Computed values

A two-dimensional crystal of Hf2ZrPbS4Te4 was studied in WC (remark: doubtful: it includes the strain energy of another functional's geometry), where its mixing enthalpy ΔH_mix with respect to HfZrS2Te2 and HfPbS2Te2 in the same 2D structure equals -4.991 meV atom⁻¹. Within hybrid DFT (HSE06), Ge(Ti) in Sn2TiO4 (P42/mbc, #135) (1 in 4) is found to have a computed largest spacing between adjacent energy levels near the Fermi level of 1.935 eV and a computed HOMO-LUMO gap of 1.935 eV. In experiments on Sn2TiO4 (P42/mbc), the optical gap is 1.5 eV (roughly, the onset of the photovoltage, at an unstated temperature, by surface photovoltage spectroscopy, on a powder).